Calculated properties

When monoclinic ordered FeTe0.5Se0.5S (space group Pm, monoclinic) (+3% isotropic strain within the (100) plane) is calculated with MACE-MPA-0 (machine-learned potential), the volume is 16.8 Å³ per atom.

When ZrTiTa12W2 (space group Fm-3) (+2% uniaxial strain along [110]) is calculated with r2SCAN, the volume is 18.4 Å³ per atom.

When Ag<sub>4</sub>Hg<sub>5</sub>Al (space group P4/mmm) is calculated with r2SCAN, the volume is 19.8 Å³ per atom.

We ran SevenNet-l3i5 (machine-learned potential) on CoNiCu<sub>2</sub> (space group P-6m2) and found that its volume is 11.4 Å³ per atom.

When Cu<sub>3</sub>Sn (space group P6<sub>3</sub>/mmc) is calculated with PBEsol, the volume is 13.9 Å³ per atom. In experiments on Cu3Sn (Cmcm), the volume is 14.27 Å³/atom (293 K, diffraction).

We ran r2SCAN on TaMoRh<sub>8</sub> (space group Cmmm) (-2% equibiaxial strain in (001)) and found that its volume is 14.0 Å³ per atom.

We ran r²SCAN+rVV10 on CuBiO<sub>2</sub> (space group Pma2) and found that its volume is 16.3 Å³ per atom.

When CaRuFeP<sub>2</sub> (space group I-4m2) is calculated with SCAN, the volume is 15.2 Å³ per atom.

We ran WC on CaBiSeS (space group R3m) and found that its volume is 26.0 Å³ per atom.

We ran HSE06 on CaCo<sub>2</sub>Ge<sub>2</sub> (space group I4/mmm) and found that its volume is 15.8 Å³ per atom.

When elemental sulfur (space group Cmme) is calculated with r²SCAN+D3(BJ)+SOC, the volume is 24.2 Å³ per atom. When S (Fddd) is measured, the volume is 25.78 Å³/atom (diffraction).

We ran WC on ZnSnCl6 (space group P312) and found that its volume is 22.0 Å³ per atom.

We ran PBEsol on MgFePd<sub>6</sub> (space group Fmm2) and found that its volume is 14.5 Å³ per atom.

When Y<sub>4</sub>Hf<sub>2</sub>As<sub>5</sub>P (space group Cm) (uniaxial strain ∥ [010]: +2.4%) is calculated with r2SCAN, the volume is 22.6 Å³ per atom.

We ran HSE06 on Ag<sub>3</sub>PSe<sub>4</sub> (space group P-43m) and found that its volume is 25.6 Å³ per atom.

When Nb<sub>2</sub>Se<sub>3</sub> (space group P2<sub>1</sub>/m) (+1.2% equibiaxial strain in (100)) is calculated with MACE-MPA-0 (machine-learned potential), the volume is 21.4 Å³ per atom. When unstrained Nb2Se3 (P21/m) is measured, the volume is 20.02 Å³/atom (diffraction).